{"compound": "h-RuScSi", "method": "DFT (PBE)", "atomic volume [Å³/atom]": 15.5}
{"compound": "Pt2ThGe2", "space_group": "I4/mmm", "method": "r2SCAN meta-GGA", "atomic volume [Å³/atom]": 19.4}
{"compound": "half-Heusler MgLiSb", "method": "r²SCANh", "formation energy [eV per atom]": -0.52}
{"compound": "Ni3Li5O8", "space_group": "C2/m", "method": "r2SCAN meta-GGA", "atomic volume [Å³/atom]": 8.0}
{"compound": "Ba2CrWO6", "space_group": "I4/mmm", "method": "r²SCAN+U+rVV10", "maximum local moment m_max [Bohr magnetons]": 3.01, "spontaneous magnetization [T]": 0.00, "ferromagnetic stabilization energy relative to the lowest competing magnetic order [meV per magnetic atom]": -24}
{"compound": "K3AsO3S", "space_group": "R3c", "method": "HSE06 hybrid DFT", "theoretical energy band gap [eV]": 4.76}
{"compound": "PtO2", "space_group": "I4/m", "method": "HSE06+D3", "total magnetic moment per atom [μB/atom]": 0.00}
{"compound": "MgK4Te3O12", "space_group": "R-3m", "method": "HSE06 hybrid DFT", "theoretical minimum direct energy gap [eV]": 3.56}
{"compound": "β-CrAsO4", "method": "r²SCAN+U", "density ρ [g/cm3]": 4.70}
{"compound": "RbKAu2Te2", "space_group": "Pmma", "method": "r2SCAN meta-GGA", "theoretical minimum direct energy gap [eV]": 1.17}
{"compound": "TlI7", "space_group": "P4/mbm", "method": "r²SCAN+rVV10", "atomic volume [Å³/atom]": 40.5}
{"compound": "InCdRhLi2", "space_group": "R-3m", "system": "element: Rh", "method": "r²SCAN, with a core hole", "mean Rh 3d5/2 core-level binding energy from core-hole calculations [eV]": 306.25, "site-to-site spread in Rh 3d5/2 binding energy (max − min) [eV]": 0.47}
{"compound": "orthorhombic perovskite NaSbO3", "method": "DFT (PBEsol)", "total magnetic moment per atom [μB/atom]": 0.00}
{"compound": "pentlandite-type PdCo8S8", "method": "r2SCAN meta-GGA", "atomic volume [Å³/atom]": 14.4}
{"compound": "Ga2ReGe", "space_group": "P42nm", "method": "DFT (PBE)", "atomic volume [Å³/atom]": 18.7}
{"compound": "vacancy-ordered double perovskite SnCs2Cl6", "method": "DFT (PBE)", "atomic volume [Å³/atom]": 34.6, "measured": "volume = 30.77 Å³/atom (diffraction)"}